orthorhombic MgZn2Te3 [Imm2]; r²SCAN; atomic volume: 30.2 A^3/atom
cubic NaBaIrH6 [F-43m]; evGW0 from r2SCAN; smallest direct gap from eigenvalue self-consistent GW0: 5.53 eV
triclinic KBiCu2S3 [P-1]; HSE06 with spin-orbit coupling; HSE06 direct–fundamental gap difference including SOC: 0.00 eV; HSE06 energy gap without minus with spin-orbit interaction: 0.17 eV
Nb [Im-3m]; r2SCAN+rVV10; crystallographic density D_x: 8.64 g/cc; energy above the lowest-energy combination of other phases: 0 meV atom⁻¹; E_coh: 6.77 eV atom⁻¹; density of states at the Fermi energy: 1.40 per eV per atom [expt.: density = 8.57 g/cm³ (at STP), cohesive energy = 7.47 eV per atom (0 K)]
monoclinic Pb3TiO5 [P2_1], neutral vacancy on the O sublattice; r²SCAN; change in total cell magnetization due to one vacancy: 0.00 μ_B
Co2AuTe4 [C2/m], (103) surface, no spin; r2SCAN+rVV10; surface energy: 0.48 J m-2
LaAlGe [I41md]; r²SCAN; magnetization M: 0.00 μ_B/atom
rhombohedral Ge2TeSe [R-3m]; r2SCAN, harmonic; r2SCAN wavenumber of the lowest Γ-point optical phonon (negative when imaginary): -119 cm^-1; maximum Γ-point phonon frequency ω_max (r²SCAN, no non-analytic term correction): 169 cm^-1; lowest cell-doubling phonon frequency (r2SCAN, negative if imaginary): -72 cm^-1; r2SCAN most negative phonon frequency (0 if no imaginary modes): -119 cm^-1; highest frequency in the r²SCAN phonon dispersion: 190 cm^-1
monoclinic lead selenate [P2_1/c]; HSE; theoretical minimum direct band gap: 5.07 eV; theoretical band gap with SOC: 4.71 eV [expt.: band gap = 4.3 eV (powder, diffuse reflectance)]
Ba2LuSbO6 [Fm-3m], (100) surface; band alignment in G0W0 (on r2SCAN's bands) (remark: from the mean of two faces 1.5 eV apart); G0W0 ionization potential of the most stable surface: 6.37 eV; EA (G0W0): 0.30 eV
tetragonal Be36Ge(CN2)35N2 [I-42m]; r²SCAN; atomic volume: 9.6 A^3/atom
cubic perovskite strontium metasilicate(211) slab; r²SCAN; ionization energy: 6.03 eV